Ga7Cs (space group R-3m), ε_[1-100] = -4.5%, uniaxial by DFT-PBEsol => density of states N(E) averaged over approximately E_F ± 0.4 eV 0.166 states/eV per atom, E_strain 10.62 meV/atom, uniaxial stress (tension positive) -3.125 GPa
Ruddlesden-Popper Ba2SnO4 (space group I4/mmm) by DFT (LDA) => calculated direct band gap 3.064 eV
SnSe2, atomically thin sheet, biaxial in-plane strain ε = -1.2% by DFT-PBE (remark: without LO-TO splitting) => highest optical phonon frequency at Γ 256 cm^-1
YScN2 (space group C2/m) by LAK => hole eff. mass (directional harmonic avg.) 0.383 m₀
tetragonal Fe2As by DFT-PBEsol => density of states N(E) averaged over approximately E_F ± 0.2 eV 0.939 states/eV per atom, spin polarization near the Fermi level -71.67 %, largest atomic spin magnetic moment 2.442 Bohr magnetons [observed: ordered moment = 1.28 μB (Cu2Sb type, for Fe, site M(I))]
B6N5P (space group P-6m2), at 8 GPa by r2SCAN+D3(BJ) => cell length a 2.626 Å, cell length c 17.88 Å, ρ_calc 2.579 g/cm^3, mean NN distance 1.516 Å, shortest B–neighbor distance in the first coordination shell 1.516 Å, maximum distance from B to its first-shell neighbors 1.516 Å
GeSi9 (space group R3m) by Tersoff (force field) => elastic tensor component C44 46.42 GPa, Poisson's ratio ν_H in the Hill approximation 0.267, calculated Vickers hardness (empirical relation) 7.952 GPa, longitudinal acoustic velocity (polycrystalline average) 7.883 km s⁻¹, transverse sound velocity v_t of the polycrystalline aggregate 4.445 km s⁻¹, Debye temperature from elastic wave velocities 539.9 K
Sb4Se5S, atomically thin sheet by DFT-PBE => hole eff. mass (directional harmonic avg.) 1.854 m₀
MoWSe4 (space group P-6m2), (0001) in-plane biaxial strain of +3% by PBE0 => calculated direct band gap 2.232 eV [observed: unstrained MoWSe4 (alloy, P63/mmc): smallest direct gap = 1.56 eV (optical absorption at room temperature)]
Ni2Pd2GeSi3 (space group Pm) by DFT-PBEsol => density of states N(E) averaged over approximately E_F ± 0.2 eV 0.327 states/eV per atom
Zr2SrBaO6 (space group Amm2) by DFT-PBE => cell length a 8.406 Å, lattice constant b 5.946 Å, cell length c 5.957 Å, ρ_calc 5.615 g/cm^3, mean NN distance 2.238 Å, shortest O–neighbor distance in the first coordination shell 2.075 Å
Ga2Co3Ir2Fe3 (space group P4mm) by DFT-PBE => ρ_calc 11.43 g/cm^3, mean NN distance 2.514 Å, cell length a 2.929 Å, cell length c 14.71 Å, mean distance between the iridium site and the 14 closest atoms 2.774 Å
PtCoFe2 (space group Immm) by PET-OMat-S (machine-learned potential) => heat of formation -0.05 eV/atom
BiTeCl (space group P63mc), (0001) in-plane biaxial strain of +1.6% by PBE+D3 => calculated direct band gap 1.111 eV [observed: BiTeCl (P63mc): band gap = 0.77 eV (an absorption edge that doping may raise slightly, at 5 K, by infrared transmission, on thin flakes)]
Ba3P (space group P63/mcm), at p = 6 GPa by MACE-MPA-0 (machine-learned potential) => softest optical mode frequency at q = 0 (negative if unstable) -49.79 cm^-1
rhombohedral Al4C3 (space group R-3m), ε_[1-100] = +2.4%, uniaxial by DFT-PBE (remark: doubtful) => conduction-band effective mass 0.33 m₀